DFT results

Q: What does GGA-PBEsol give for CdMgSSe (R3m)?
A: The atomic volume is 25 Å^3/atom.

Q: What does GGA-PBEsol give for GeO3Zr (Pm-3m)?
A: The atomic volume is 14 Å^3/atom.

Q: What does SevenNet-0 (machine-learned potential) give for Al3Mg (Cmmm)?
A: The atomic volume is 18 Å^3/atom.

Q: What does optB88-vdW give for L10 NiZn (P4/mmm) (+0.5% uniaxial strain along [110])?
A: The atomic volume is 12 Å^3/atom.
Experimentally, unstrained NiZn (P4/mmm) has a volume of 12.19 Å³/atom (diffraction).

Q: What does GGA-PBEsol give for AuGaSeTe (I212121)?
A: The atomic volume is 27 Å^3/atom.

Task: estimate the PBE+D3 result for S3SeSn2 (Cm) ((100)-plane biaxial strain: +1.5%).
Answer: atomic volume 25 Å^3/atom

Q: What does GGA-PBEsol give for β-tin(IV) nitride?
A: The atomic volume is 17 Å^3/atom.

Task: estimate the PET-OMat-S (machine-learned potential) result for Co3Pd (R-3m) (-3% biaxial strain in the (0001) plane).
Answer: atomic volume 12 Å^3/atom

Task: estimate the rev-vdW-DF2 result for Sn2SbS2I3 (Cmcm).
Answer: atomic volume 30 Å^3/atom

Q: What does MACE-MPA-0 (machine-learned potential) give for Co3Ni2Si10 (I4/mmm) ((110)-plane biaxial strain: -1.6%)?
A: The atomic volume is 13 Å^3/atom.

Q: What does PBE+D3(BJ) give for Al2AsSb (R3m) ((0001)-plane biaxial strain: -1.5%)?
A: The atomic volume is 25 Å^3/atom.

Task: estimate the PET-OMat-S (machine-learned potential) result for WC-type TaC (P-6m2).
Answer: atomic volume 12 Å^3/atom
Measurements on TaC (Fm-3m) find a volume of 11.04 Å³/atom (diffraction).

Q: What does GGA-PBE give for HfMoSe8V2 (Cmmm)?
A: The atomic volume is 23 Å^3/atom.

Task: estimate the PET-OMat-S (machine-learned potential) result for Ag3Bi2In3 (Pmm2) (pressure: 4 GPa).
Answer: atomic volume 23 Å^3/atom

Q: What does SevenNet-l3i5 (machine-learned potential) give for Cu6AlGe (Pmm2)?
A: The atomic volume is 13 Å^3/atom.

Task: estimate the GGA-PBEsol result for Ba2LaNbO6 (C2/m) (-2% biaxial strain in the (001) plane).
Answer: atomic volume 16 Å^3/atom
In the lab, unstrained Ba2LaNbO6 (C2/m) shows a volume of 16.10 Å³/atom (diffraction).

Q: What does MACE-MPA-0 (machine-learned potential) give for MgO5Zn4 (P3m1) (P3m1 chemical order, 20% hetero-pairs)?
A: The atomic volume is 12 Å^3/atom.

Q: What does rev-vdW-DF2 give for SnSe (tin(II) selenide) (P4/nmm)?
A: The atomic volume is 28 Å^3/atom.
In experiments on SnSe (Fm-3m), the volume is 27.27 Å³/atom (diffraction).

Task: estimate the PBE+D3(BJ) result for BiF8Ta (Cmmm).
Answer: atomic volume 14 Å^3/atom

Q: What does PBE+U give for FeNb2O8V (Imm2)?
A: The atomic volume is 12 Å^3/atom.

Q: What does PET-MAD-S 1.6 (machine-learned potential) give for NbSe2F (Amm2)?
A: The atomic volume is 28 Å^3/atom.

Task: estimate the MACE-MPA-0 (machine-learned potential) result for AgIn2Ni (P2/m).
Answer: atomic volume 20 Å^3/atom

Q: What does GGA-PBEsol give for Ge2N4Sn (R3m)?
A: The atomic volume is 11 Å^3/atom.

Task: estimate the GGA-PBE result for Ba2O8Si2Zr (P4bm) ((001)-plane biaxial strain: -3%).
Answer: atomic volume 15 Å^3/atom